1. HfSi5N8 in R-3m: MACE-MPA-0+D3(BJ) (machine-learned potential) C44 203.8 GPa, Hill-averaged Poisson ratio 0.196, vL (polycrystal) 10.11 km s⁻¹, shear sound speed (polycrystalline) 6.214 km s⁻¹, Debye temperature from elastic wave velocities 977.3 K
2. Bi3SbSe3Te3 in Cm, +2% biaxial strain in the (001) plane: HSE06@PBE calculated smallest direct gap 0.929 eV
3. Cu2Cd2N in P4/mmm, at 1.5 GPa: AM05 near-Fermi-level density of states (DOS, window half-width ≈ 0.2 eV) 0.351 states/eV per atom
4. ordered AlSe0.5S0.5 in Pmn2_1, +0.5% uniaxial strain along [001]: SCAN calculated smallest direct gap 2.035 eV
5. Sn2SSe in Imma: DFT (PBE) atomic volume 26.4 Å^3/atom
6. SrBaHfTiO6 in P4/mmm: DFT-LDA calculated smallest direct gap 2.004 eV
7. ordered LiTa0.5Nb0.5O3 in R-3: DFT (PBEsol) direction-averaged hole mass mh (harmonic mean) 1.775 mₑ
8. SnPtTe4 in C2/m: LDA (VWN) total density of states (TDOS) at EF 0.433 states/eV per atom
9. PtPdSe4 in P21/c, -0.8% uniaxial strain along [001]: revPBE (remark: doubtful: the k-points may have missed a band edge, or a crossing of bands) calculated bandgap 0.22 eV
10. 3R-tungsten disulfide: PET-MAD-S 1.6 (machine-learned potential) (remark: doubtful: it includes the strain energy of another functional's geometry) ΔEf -0.94 eV per atom [measured: WS2 (P63/mmc): formation enthalpy -259.4 kJ/mol (thermochemical tables)]
11. LuTaO4 in P-4m2: DFT (PBE) atomic volume 11.4 Å^3/atom [measured: LuTaO4 (P2/c): volume 11.92 Å³/atom (diffraction)]
12. SrTi2B2O7 in R32: DFT (PBEsol) atomic volume 15.6 Å^3/atom
13. FeCoNi2 in Pmma, +0.8% biaxial strain in the (001) plane: DFT (PBE) near-Fermi-level density of states (DOS, window half-width ≈ 0.2 eV) 0.704 states/eV per atom, spin polarisation near the Fermi level -52.83 %, largest on-site spin moment 2.739 Bohr magnetons
14. AlB5N6 in P-62m, at 1 GPa: PBE+D3(BJ) conduction-band effective mass 0.93 mₑ
15. La2IrAuSi2 in Imm2, +1.5% uniaxial strain along [100]: DFT (PBEsol) cell parameter a 4.290 Å, cell length b 4.244 Å, lattice parameter c 14.52 Å, crystal density 9.084 g/cc, avg. NN distance rNN 2.648 Å, minimum first-shell distance around Au 2.483 Å
16. Ag4VO4 in I-4, +1% biaxial strain in the (100) plane: DFT (PBE) strain energy 0.681 meV per atom, mean in-plane stress σ∥ (positive = tensile) 0.729 GPa